First-principles data

We ran GGA-PBEsol on AlTiBi2O6 (No. 123) (fixed Gd2TiAlO6 cell) and found that its calculated electronic band gap is 0.00 eV.

We ran GGA-PBEsol on Fe3Ge (No. 221) (-1% uniaxial deformation along [110]) and found that its mean atomic volume is 11.6 A^3/atom. Experimentally, unstrained Fe3Ge (P63/mmc) has a volume of 12.21 Å³/atom (diffraction).

When HgNa3 (No. 225) (at 1.5 gigapascals) is calculated with PET-OMat-S (machine-learned potential) (remark: without LO-TO splitting), the ω_max(Γ) is 156 cm-1.

We ran GGA-PBE on α-NaS ((0001)-plane biaxial strain: +0.8%) and found that its mean atomic volume is 23.2 A^3/atom. In experiments on unstrained NaS (R-3m), the volume is 26.23 Å³/atom (diffraction).

We ran rigid-ion Morse (force field) on theta-Al2O3 (+1% uniaxial deformation along [001]) and found that its mean atomic volume is 8.9 A^3/atom. As measured, unstrained Al2O3 (C2/m) has a volume of 9.37 Å³/atom (diffraction).

We ran rev-vdW-DF2 on MoPtTe4 (No. 187) ((0001)-plane biaxial strain: -1%) and found that its relative change in the (0001) interplanar spacing is 1.222 %.

We ran GGA-PBEsol on SnCd2S2Se (No. 44) and found that its mean atomic volume is 21.9 A^3/atom.

When a sheet of MnCl2 (on the lattice of MgCl2) is calculated with HSE, the calculated electronic band gap is 4.56 eV.

When a 2D form of ZnCa2Cl6 is calculated with HSE06@PBE, the ionization potential (IP) is 8.91 eV.

We ran GGA-PBEsol on rocksalt InN (No. 225) (biaxially strained by +2.4% in the (001) plane, cell otherwise fixed) and found that its ⟨d_NN⟩ is 2.320 Å, its shortest In–neighbor distance in the first coordination shell is 2.320 Å and its first-shell In bond distance (max.) is 2.376 Å.

We ran rSCAN on Sb2WO6 (Aea2) (+4.5% biaxial strain in the (010) plane) (remark: doubtful) and found that its hole effective mass (harmonic mean over directions) is 2.757 m_e, its strain energy per atom is 2.289 meV atom⁻¹ and its mean in-plane stress (negative in compression) is -2.091 GPa.

When NaCdSb (Pnma) (+2.4% biaxial strain in the (100) plane) is calculated with r²SCAN+D3(BJ), the strain energy per atom is 8.361 meV atom⁻¹ and the mean in-plane stress (negative in compression) is 2.026 GPa.